formula	symmetry	system	theory	result	experiment
SnSi3O8	Cmmm	V_Si^{×} center (site 2 of 2), 24-atom cell	mBJ	total spin magnetic moment of the cell 4 μB; largest atomic spin magnetic moment 0.740 μB	-
CrGaO3	R32	-	PBEsol	lattice constant a 4.997 Å; unit-cell parameter c 13.34 Å	-
MoO3-II	P21/m	two-dimensional crystal, 1 layer	r2SCAN+rVV10	calculated smallest direct gap 2.890 eV	MoO3 (orthorhombic alpha-MoO3, Pnma): smallest direct gap = 3.2 eV (nanostructure, diffuse reflectance spectroscopy)
YAl4N5(100) surface	C2/m	4.3 Å film	PBEsol	surface energy γ 3.25 J m⁻²	-
polar orthorhombic HfO2(100) surface	Pca21	10.5 Å film	MACE-MPA-0 (machine-learned potential)	surface energy γ 1.05 J m⁻²	-
Fe2Ni3Zn	P4/mmm	-	PBEsol	lattice constant a 2.519 Å; unit-cell parameter c 20.81 Å	-
Pb3SSe2	C2/m	Ga_Pb center (site 2 of 2), 1 in 15	PBEsol	calculated HOMO-LUMO gap 0.000 eV	-
KCrSb2S7	C2	-	MACE-MPA-0 (machine-learned potential)	formation energy from the elements -0.35 eV atom⁻¹	-
4Ha-NbSe2	-	V_Se^{×} center (site 3 of 4), 36-atom cell, Se-rich	PBE+D3(BJ)	defect formation energy 2.84 eV	-
GaAlNAs(11-20) surface	R3m	3.5 Å film	PBE	calculated smallest direct gap 2.184 eV	-
NbW2Mo2	I4mm	V_W^{×} center (14-fold site), 25-atom cell	LDA	electronic density of states near the Fermi level (within about 0.4 eV) 0.633 states/eV per atom	-
dhcp Co	P63/mmc	-	rSCAN	net magnetization 1.76 μB/atom	Co (hexagonal): saturation moment per atom = 1.715 μB (saturation moment at 0 K)